[PBEsol] GaAl6BN8 (P-4m2), +1% equibiaxial strain in (001) (remark: without LO-TO splitting): ω_max(Γ) = 812 cm^-1
[MACE-MPA-0 (machine-learned potential)] GaB2Sb3 (P3m1) (remark: without LO-TO splitting): ω_max(Γ) = 477 cm^-1
[r²SCAN] CaLaPt (Cmcm) (remark: without LO-TO splitting): ω_max(Γ) = 180 cm^-1
[Stillinger-Weber (force field)] ZnS (P3m1) (remark: without LO-TO splitting): ω_max(Γ) = 474 cm^-1 [lab value: ZnS (F-43m): highest zone-centre phonon 277.5 cm⁻¹ (16 K, Raman scattering)]
[PBEsol] TiSn2O6 (P-31m) (remark: without LO-TO splitting): ω_max(Γ) = 698 cm^-1
[PBEsol] MgY4Se7 (Cm), +1% [010] uniaxial strain (remark: without LO-TO splitting): ω_max(Γ) = 247 cm^-1
[PBEsol] Zr2TaRu6Al3 (Cmmm), fixed Zr2TaRu6In3 cell (remark: without LO-TO splitting): ω_max(Γ) = 299 cm^-1
[r²SCAN] RbKTl2Cu4Te4 (C2/m) (remark: without LO-TO splitting): ω_max(Γ) = 184 cm^-1
[PBEsol] NaLuRuH6 (F-43m) (remark: without LO-TO splitting): ω_max(Γ) = 1869 cm^-1
[PET-OMat-S (machine-learned potential)] HfScIn (P4/nmm) (remark: without LO-TO splitting): ω_max(Γ) = 196 cm^-1
[PBEsol] TaVRu2 (P4/mmm), fixed ZrVRu2 cell (remark: without LO-TO splitting): ω_max(Γ) = 206 cm^-1
[PET-OMAD-S (machine-learned potential)] NbPd2 (Immm) (remark: without LO-TO splitting): ω_max(Γ) = 196 cm^-1
[r²SCAN] AlBN2 (R3m), P = 15 GPa (remark: without LO-TO splitting): ω_max(Γ) = 1217 cm^-1
[PBEsol] Mg2Zn2SSe3 (P3m1) (remark: without LO-TO splitting): ω_max(Γ) = 367 cm^-1
[PET-OMat-S (machine-learned potential)] CsCo2P2 (I4/mmm) (remark: without LO-TO splitting): ω_max(Γ) = 376 cm^-1
[PBEsol] NbIrP (P-62m) (remark: without LO-TO splitting): ω_max(Γ) = 427 cm^-1
[r²SCAN] La2O3 (Pnma) (remark: without LO-TO splitting): ω_max(Γ) = 534 cm^-1 [lab value: La2O3 (P-3m1): highest zone-centre phonon 408 cm⁻¹ (single crystal, Raman spectroscopy)]
[r²SCAN] Mg2AuZn3 (R-3m) (remark: without LO-TO splitting): ω_max(Γ) = 278 cm^-1
[PBEsol] Ga3AlAs2Sb2 (R3m) (remark: without LO-TO splitting): ω_max(Γ) = 355 cm^-1
[PBEsol] TiWMo2Si8 (Pmmm) (remark: without LO-TO splitting): ω_max(Γ) = 430 cm^-1
[Stillinger-Weber (force field)] ordered Hg0.2Zn0.8Te (R3m), P = 1 GPa (remark: without LO-TO splitting): ω_max(Γ) = 280 cm^-1
[PBEsol] Sn3N4 (R-3m) (remark: without LO-TO splitting): ω_max(Γ) = 636 cm^-1
[SOGGA11] ilmenite NaNbO3 (remark: without LO-TO splitting): ω_max(Γ) = 783 cm^-1
[r²SCAN] PbMn2O6 (P-31m) (remark: not the ground state; without LO-TO splitting): ω_max(Γ) = 677 cm^-1